Computed values

| crystal | symmetry | system | method | remark | result | measured |
|---|---|---|---|---|---|---|
| InNbC2 | P63mc | - | DFT-PBE | - | electron effective mass m* 0.47 m_0 | - |
| full-Heusler LiIrGa₂ | - | biaxially strained by -1.5% in the (001) plane | BLYP | - | calculated bandgap 0.00 eV | unstrained LiIrGa2 (Fm-3m): band gap = 0 eV (a metal, no gap) |
| hexagonal CaHCl | P6₃/mmc | - | DFT-PBE | - | low-frequency dielectric constant 13.9 | - |
| orthorhombic AuAg₃ | Pmmn | uniaxial strain ∥ [010]: -2.4% | EAM (force field) | - | average volume per atom 16.7 Å3/atom | - |
| tetragonal Li₂BaSrH₆ | P4/mmm | - | PET-MAD-S 1.6 (machine-learned potential) | - | frequency of the lowest Γ-point optical mode (negative values denote imaginary frequencies) 87.62 cm⁻¹ | - |
| rutile TiO₂ | P4₂/mnm | ε_biax = +1% in the (001) plane, all other strains zero | DFT-HSE06 | - | calculated smallest valence-to-conduction band gap at the same k-point 3.298 eV | unstrained TiO2 (rutile, P42/mnm): smallest direct gap = 3.2 eV |
| hcp Ti | - | ε_biax = +1.5% in the (0001) plane, all other strains zero | DFT-PBE | without LO-TO splitting | ω_max(Γ) 171 cm⁻¹ | - |
| orthorhombic WGeSi₂O₈ | Pmmm | - | optB86b-vdW | doubtful: it includes the strain energy of another functional's geometry | formation enthalpy -2.24 eV atom⁻¹ | - |